crystal; space group; theory; remark; single-crystal elastic constant C33 [GPa]; single-crystal elastic constant C44 [GPa]; single-crystal elastic constant C66 [GPa]; experiment
lanthanum calcium oxoborate; Cm; r2SCAN0; -; 167; 35.0; 51.4; -
AlB2-type ZrB2; P6/mmm; SCAN; -; 436; 257; 262; C33 = 436 GPa (hexagonal), C44 = 248 GPa (hexagonal), C66 = 255.4 GPa (single crystal, 300 K, rectangular parallelepiped resonance)
hexagonal cadmium monosulfide; -; r2SCAN0; -; 97.3; 15.9; 17.4; C33 = 93.8 GPa (hexagonal, class 6mm), C44 = 14.9 GPa, C66 = 16.2 GPa (hexagonal, class 6mm)
spinel cobaltosic oxide; -; PBE+D3; D3 may have made this false; 309; 90.9; 90.9; -
rock-salt SrTe; Fm-3m; LAK; -; 81.8; 16.7; 16.7; -
LiIn; Fd-3m; HSEsol; -; 55.1; 42.0; 42.0; C44 = 26.66 GPa (single crystal, 293 K, ultrasonic)
TmZn; Pm-3m; B3LYP; -; 98.2; 49.0; 49.0; C44 = 52.2 GPa (300 K)
rutile FeF2; P42/mnm; BEEF-vdW; -; 140; 31.9; 66.0; C33 = 184 GPa (1.5 K)
zinc-blende indium monophosphide; -; rVV10; -; 84.4; 39.4; 39.4; C44 = 45.6 GPa (zincblende, 300 K)
wolframite indium orthotantalate; P2/c; HSE06+D3; -; 326; 82.2; 82.1; -
ceria (ceric oxide); -; revPBE+D3; -; 338; 52.0; 52.0; C44 = 60 GPa (Brillouin scattering)
spinel-type dipotassium tetracyanozincate; -; PBE+D3; -; 25.2; 3.1; 3.1; -